DFT results

MnV2O6 (space group C2/c, no. 15) by r2SCAN+U -> net magnetic moment μ 0.56 μB/atom
AlCr2VO6 (space group R3, no. 146) by r2SCAN+rVV10 -> mean atomic volume 9.4 A^3/atom
LiAlH4 (space group I4_1/a, no. 88) by r2SCAN -> formation energy from the elements -0.19 eV per atom; vs lab value: LiAlH4 (P21/c): formation enthalpy = -116.3 kJ/mol (298.15 K)
UHf2N2 (space group R-3m) by r2SCAN -> density ρ 13.63 g cm⁻³, energy above the lowest-energy combination of other phases 94 meV per atom, cohesive energy (E_coh) 6.99 eV per atom, DOS at EF 0.64 per eV per atom
B-V2O5 (space group C2/c) by r2SCAN+U -> density ρ 4.23 g cm⁻³, energy above the lowest-energy combination of other phases 46 meV per atom; vs lab value: V2O5 (Pmmn): density = 3.36 g/cm³ (293 K)
CrO (space group P4/mbm, no. 127) by r2SCAN+U -> net magnetic moment μ 0.00 μB/atom
TaWSe4 (space group Pmma, no. 51) by r2SCAN+rVV10 (remark: the magnetic order is undecided) -> maximum local moment m_max 0.12 μB, volume magnetization μ0M 0.04 T, abs((N_↑ − N_↓)/(N_↑ + N_↓)) at EF 14 %, E(lowest non-FM order) − E(FM) 1 meV per magnetic atom
RbAs (space group P2_12_12_1, no. 19) by PBE -> net magnetic moment μ 0.00 μB/atom
TlHg2GaSe4 (space group I222, no. 23), gap: HSE06, wavelength: 589, thickness: 500 by r2SCAN with independent particles and HSE06's gap -> high-frequency dielectric constant ε∞ in the independent-particle approximation 7.05
O1-LiTiS2 by r2SCAN -> mean atomic volume 16.1 A^3/atom; vs lab value: volume = 16.03 Å³/atom (diffraction)
H6Si2O (space group Imm2, no. 44) by PBE -> formation energy from the elements -0.41 eV per atom
Hf2Pd2In (space group P4/mbm) by r2SCAN -> mean atomic volume 18.9 A^3/atom
Pd2CuSn (space group P4/mmm, no. 123) by r2SCAN -> net magnetic moment μ 0.00 μB/atom
La2ThFeSb6 (space group C2, no. 5) by r2SCAN -> formation energy from the elements -0.86 eV per atom
KLa(CO3)2 (space group Pmc2_1, no. 26) by PBE -> formation energy from the elements -2.16 eV per atom
ArTlTaCl6 (space group F-43m, no. 216) by r2SCAN+rVV10 -> density ρ 4.39 g cm⁻³, energy above the lowest-energy combination of other phases 12 meV per atom, cohesive energy (E_coh) 3.48 eV per atom